formula; space group; system; method; remark; result; observed
hcp Al; P63/mmc; at 4.5 GPa; GGA-PBEsol; -; "density of states within about 0.2 eV of the Fermi level 0.410 states/eV per atom; mean Fermi velocity 14.50 10⁵ m/s"; -
HfZrMo2C4; C2/m, No. 12; -; MACE-MPA-0 (machine-learned potential); -; volume 11.4 Å³/atom; -
HfSnGe2O8; Cmm2, No. 35; +1.5% biaxial strain in the (001) plane; HSE06@PBE; -; computed smallest direct gap 3.436 eV; -
Ca3SnSe4; Pmmm, No. 47; -; GGA-PBEsol; -; "transverse speed of sound in a polycrystal 2.646 km/s; elastic Debye temperature 296.0 K"; -
Ge3Si; P3m1, No. 156; +2.4% biaxial strain in the (0001) plane; MACE-MPA-0 (machine-learned potential); -; lowest optical phonon at the zone centre (negative if imaginary) 62.16 cm⁻¹; -
Sn4PbSTe4; R3m, No. 160; -; SevenNet-0 (machine-learned potential); -; lowest optical phonon at the zone centre (negative if imaginary) -44.67 cm⁻¹; -
InAl2N3; P3m1, No. 156; on the lattice of GaAl2N3; r²SCAN; -; "lowest optical phonon at the zone centre (negative if imaginary) 93.42 cm⁻¹; mean electronic relative permittivity 4.878"; -
Au4PbSiP2Bi2; Amm2, No. 38; on the lattice of Au4PbSiP2Sb2; LDA; -; density of states within about 0.2 eV of the Fermi level 0.357 states/eV per atom; -
SiC (carborundum); P6_3/mmc, No. 194; -; GFN1-xTB (tight binding); -; volume 15.5 Å³/atom; SiC (R3m): volume = 10.35 Å³/atom (diffraction)
BiSc2GaN4; C2/m, No. 12; -; PET-OMAD-S (machine-learned potential); -; volume 12.2 Å³/atom; -
Ti2PbCN2; P3m1, No. 156; -; r²SCAN; doubtful: the gap is so narrow that the bands may be crossed or inverted; computed band gap 0.14 eV; -
Fe5NiO8; R-3m, No. 166; -; CHGNet 0.3.0 (machine-learned potential); not the ground state; volume 11.1 Å³/atom; -
WMo3S6Se2; Pm; +1% uniaxial strain along [010], other dimensions held; PBE+D3(BJ); -; "hole mass (harmonic mean over directions) 0.739 m_e; energy relative to the unstrained cell 1.069 meV/atom; uniaxial stress, positive in tension 2.144 GPa"; -
BaSrTi2O6 (BST 50/50); P4/mmm, No. 123; -; HSE06; -; computed band gap 3.14 eV; Ba0.5Sr0.5TiO3 (alloy, Pm-3m): optical gap = 3.2 eV (film, spin-coated at 8000 rpm on Si, annealed at 850 C, Tauc plot from reflectance)
Pt2Cu3; P-3m1; -; r²SCAN; -; "density 12.83 g/cm³; mean distance to the nearest neighbour 2.475 Å; lattice constant a 4.144 Å; lattice constant c 5.056 Å; mean distance from the Cu site to its first shell of neighbours 2.699 Å"; -
LiNiOS; R3m, No. 160; at 4 GPa; RPBE; -; "density of states within about 0.2 eV of the Fermi level 0.633 states/eV per atom; mean Fermi velocity 2.562 10⁵ m/s"; -
NbMo3C2N2; Pm, No. 6; -0.8% biaxial strain in the (010) plane; r²SCAN; -; "longest distance from Nb to its first shell of neighbours 2.228 Å; strain normal to the (010) plane 0.541 %"; -
Mg4ZrHfO8; C2/m, No. 12; -; GGA-PBE; -; volume 12.2 Å³/atom; -
W4GaTe8; F-43m; -; PET-MAD-S 1.6 (machine-learned potential); -; volume 25.1 Å³/atom; -
YPtSb (yttrium platinum antimonide); F-43m, No. 216; +2% biaxial strain in the (001) plane; GGA-PBE; -; "energy relative to the unstrained cell 9.474 meV/atom; mean in-plane stress, positive in tension 3.110 GPa"; -
WMoN2; P3m1, No. 156; +3% biaxial strain in the (10-10) plane, other dimensions held; r²SCAN; -; computed band gap 0.00 eV; -
NbMo3; P-1, No. 2; -; r²SCAN; -; density of states within about 0.4 eV of the Fermi level 0.474 states/eV per atom; -
SnGePCl; -; sheet, +1.5% biaxial strain in its plane; GGA-PBE; -; computed band gap 1.21 eV; -
K2NiF4-type SRO214; -; +3% biaxial strain in the (100) plane, other dimensions held; GGA-PBE; -; "mean distance to the nearest neighbour 2.178 Å; shortest distance from O to its first shell of neighbours 1.940 Å; longest distance from O to its first shell of neighbours 2.126 Å"; -
La2NCl3; Ibam, No. 72; -; PET-MAD-S 1.6 (machine-learned potential); -; volume 24.5 Å³/atom; -
fcc copper; -; -; GGA-PBE; -; bulk modulus 138 GPa; bulk modulus = 140 GPa (cold-drawn)
HfSnGe4Si2O16; Cm, No. 8; -1% biaxial strain in the (100) plane; r²SCAN; -; "energy relative to the unstrained cell 3.727 meV/atom; mean in-plane stress, positive in tension -5.678 GPa"; -
In2AlSb3; C222_1, No. 20; -; SCAN; doubtful: it includes the strain energy of another functional's geometry; energy relative to the I-4m2 order -5.200 meV/atom; -
MgZn2SSe2; P3m1; on the lattice of CdZn2SSe2; r²SCAN; without LO-TO splitting; top optical phonon 325 cm-1; -
In4SbAs2P; P-42m, No. 111; -2% biaxial strain in the (110) plane; GGA-PBEsol; -; volume 28.3 Å³/atom; -
Pb2CdS3; P-3m1; -; MACE-MPA-0 (machine-learned potential); -; energy of formation -0.52 eV/atom; -
rutile VO2; P42/mnm; -; r²SCAN; doubtful: it includes the strain energy of another functional's geometry; energy of formation -2.64 eV/atom; formation enthalpy = -713 kJ/mol (tetragonal)